Computed values

Co3GaAl2 (P4/mmm, tetragonal) by DFT (PBEsol) => average volume per atom 11.3 Å³/atom
La2Pt3Cd3 (Amm2, orthorhombic) by MACE-MPA-0 (machine-learned potential) => average volume per atom 23.6 Å³/atom
ZrTiPd2Si2 (R3m, rhombohedral), biaxial ε∥ = +0.8%, (11-20) plane by r²SCAN+rVV10 => average volume per atom 17.8 Å³/atom
Pb2ZrO2Se2 (I4/mmm, tetragonal), +3% strain applied along the [110] axis by HSE06 hybrid DFT => average volume per atom 20.7 Å³/atom
CaReSb2 (P4/nmm, tetragonal) by r2SCAN meta-GGA => average volume per atom 24.3 Å³/atom
CsKTi2O12I2 (C2) by DFT (PBEsol) => average volume per atom 16.5 Å³/atom
LaInSeTe (R3m, rhombohedral) by TPSS => average volume per atom 34.5 Å³/atom
YPdAu4 (R3m, rhombohedral) by r2SCAN meta-GGA => average volume per atom 18.9 Å³/atom
CsNbS2 (P-6m2, hexagonal) by vdW-DF-C09 => average volume per atom 21.7 Å³/atom
CH4N2S (P21/c), at 2 GPa by r²SCAN+D3(BJ) => average volume per atom 10.4 Å³/atom; vs experimental value: CH4N2S (P21/c) at ambient pressure: volume = 11.88 Å³/atom (diffraction)
TiAlB4 (P6/mmm, hexagonal), biaxial ε∥ = -3%, (11-20) plane by CHGNet 0.3.0 (machine-learned potential) => average volume per atom 8.2 Å³/atom
TaNb2VN4 (Pmm2), +2% biaxial strain in the (001) plane by r²SCAN+rVV10 => average volume per atom 10.7 Å³/atom
Al4Fe2IrRh (P4/mmm, tetragonal) by DFT (PBEsol) => average volume per atom 12.4 Å³/atom
Ga2AlN2P (Imm2, orthorhombic), biaxial ε∥ = +1%, (010) plane by PET-MAD-S 1.6 (machine-learned potential) => average volume per atom 13.9 Å³/atom
YAl2CNO (R-3m, rhombohedral) by DFT (PBEsol) => average volume per atom 12.1 Å³/atom
SrRu2O6 (P-31m, trigonal), biaxial ε∥ = -0.75%, (11-20) plane by DFT (PBEsol) => average volume per atom 13.4 Å³/atom